First-principles data

CsZnTlF$_{4}$ (I4mm), +2% uniaxial strain along [001] by DFT-r2SCAN -> computed VBM–CBM gap 4.59 eV
CS$_{14}$ (R$\bar{3}$m), at 1.5 GPa by rVV10 -> atomic volume 23.4 Å³/atom; vs expt.: CS14 (R-3m) at ambient pressure: volume = 25.30 Å³/atom (diffraction)
Cd$_{3}$BiClI$_{2}$ (Pm) by HSE12s -> computed VBM–CBM gap 0.64 eV
LaZnSi (P$\bar{6}$m2) by DFT-PBEsol -> average DOS within approximately ±0.2 eV of the Fermi level 0.886 states/eV per atom, average v$_{F}$ 2.869 10⁵ m/s